{"compound": "Na₃IF₂", "space_group": "#164", "method": "SOGGA11", "hole mass (harmonic mean over directions) [m_e]": 0.580, "shear modulus (Hill average) [GPa]": 12.59, "Young's modulus (Hill average) [GPa]": 31.70, "elastic constant C11 [GPa]": 37.98, "elastic constant C12 [GPa]": 13.89}
{"compound": "Mg₂HgO₃", "space_group": "#187", "method": "r²SCAN", "formation energy [eV/atom]": -1.9}
{"compound": "Sr₂LuWO₆", "space_group": "#12", "system": "strained +6.75% in shear between [100] and [010]", "method": "PET-OMAD-S (machine-learned potential)", "energy relative to the unstrained cell [meV/atom]": 6.181, "shear stress [GPa]": 2.553}
{"compound": "CaF2", "space_group": "Fm-3m", "method": "SCAN", "volume [Å³/atom]": 13, "experimental value": "volume 13.59 Å³/atom (diffraction)"}